compound  symmetry  case  functional  remark  result  observed
CdMn2SnO6  P-3m1  -  LDA  doubtful: it includes the strain energy of another functional's geometry  formation energy -1.64 eV/atom  -
Cd4HgTe5  P3m1  -  LDA  doubtful: it includes the strain energy of another functional's geometry  formation energy -0.30 eV/atom  -
WMoO6  -  sheet, +2% uniaxial strain in its plane, at right angles to a shortest lattice vector, other dimensions held  GGA-PBEsol  -  hole mass (harmonic mean over directions) 1.262 m_e  -
ordered InP0.2As0.4Sb0.4  R3m  +1.5% biaxial strain in the (0001) plane  GGA-PBE  -  energy relative to the unstrained cell 3.952 meV/atom; mean in-plane stress, positive in tension 1.308 GPa  -
Ba2LaTaO6  R-3  -  MACE-MPA-0+D3(BJ) (machine-learned potential)  -  volume 16.3 Å³/atom  -
W3VS7Se  P3m1  -2% biaxial strain in the (0001) plane  PBE+D3(BJ)  -  lattice constant a 3.104 Å; lattice constant c 24.23 Å; density 7.442 g/cm³; mean distance to the nearest neighbour 2.389 Å; shortest distance from Se to its first shell of neighbours 2.517 Å; longest distance from Se to its first shell of neighbours 2.517 Å  -
1T-vanadium ditelluride  P-3m1  +3% uniaxial strain along [0001]  LDA  -  density of states within about 0.2 eV of the Fermi level 0.750 states/eV per atom; mean Fermi velocity 3.045 10⁵ m/s; spin polarisation near the Fermi level -0.76 %; largest spin moment on one atom 0.673 μB; energy relative to the unstrained cell 1.656 meV/atom; uniaxial stress, positive in tension 0.539 GPa  -
Sr4V6O13  I-43m  -  PBE+U  -  lattice constant a 9.558 Å  -
Ga3Al3N5As  Cm  -1% biaxial strain in the (010) plane  GGA-PBE  -  volume 12.7 Å³/atom  -
hcp ruthenium metal  P6_3/mmc  +1.5% biaxial strain in the (10-10) plane  EAM (force field)  -  volume 14.1 Å³/atom  unstrained Ru (P63/mmc): volume 13.57 Å³/atom (diffraction)
Mo3Ru3Ge2Si  P-6  -  GGA-PBE  doubtful: it includes the strain energy of another functional's geometry  formation energy -0.11 eV/atom  -
Cu4In7Sn  P-43m  -  MACE-MPA-0 (machine-learned potential)  -  formation energy -0.01 eV/atom  -
SrAg4PBi  R3m  -  GGA-PBEsol  -  volume 21.4 Å³/atom  -
CuInBr4  C2/m  at 2 GPa  SevenNet-l3i5+D3(BJ) (machine-learned potential)  -  volume 24.7 Å³/atom  -
ScNi5  P6/mmm  -1.2% biaxial strain in the (10-10) plane  GGA-PBE  -  lattice constant c 3.916 Å; density 7.366 g/cm³; mean distance to the nearest neighbour 2.428 Å; shortest distance from Ni to its first shell of neighbours 2.346 Å; longest distance from Ni to its first shell of neighbours 2.397 Å; strain normal to the (10-10) plane 0.994 %  unstrained ScNi5 (P6/mmm): a = 4.69, c = 3.887 Å (diffraction)
ordered Sc0.6Ga0.4N  I4/mmm  +2.4% biaxial strain in the (001) plane, other dimensions held  GGA-PBE  -  mean distance to the nearest neighbour 2.178 Å; shortest distance from Sc to its first shell of neighbours 2.167 Å; longest distance from Sc to its first shell of neighbours 2.319 Å  -
FeCoPtNi  Pmmm  +2.4% biaxial strain in the (010) plane  GGA-PBEsol  -  volume 12.1 Å³/atom  -
ordered Sn0.5Si0.5O2  P321  on the lattice of GeSiO4  r²SCAN  -  hole mass (harmonic mean over directions) 1.118 m_e  -
cubic caesium cadmium chloride  Pm-3m  -  GGA-PBEsol  without LO-TO splitting  highest zone-center phonon frequency 234 cm-1  -
InFeNP  Pmm2  -1.5% biaxial strain in the (001) plane  WC  -  calculated band gap 0.00 eV  -
ordered In0.25Al0.75As  P2/m  at 2.5 GPa  PET-OMAD-S (machine-learned potential)  -  volume 18.8 Å³/atom  -
Y2GeSiO7  Cm  -  GGA-PBE  -  shear modulus (Hill average) 52.16 GPa; Young's modulus (Hill average) 137.8 GPa; Poisson's ratio (Hill average) 0.321; longitudinal speed of sound in a polycrystal 6.827 km/s; transverse speed of sound in a polycrystal 3.507 km/s  -
cobalt(II) selenide  P6_3/mmc  at 4 GPa  GGA-PBEsol  without LO-TO splitting  highest zone-center phonon frequency 267 cm-1  -
Bi4O3S3  C2  -  PBE+D3  -  formation energy -0.72 eV/atom  -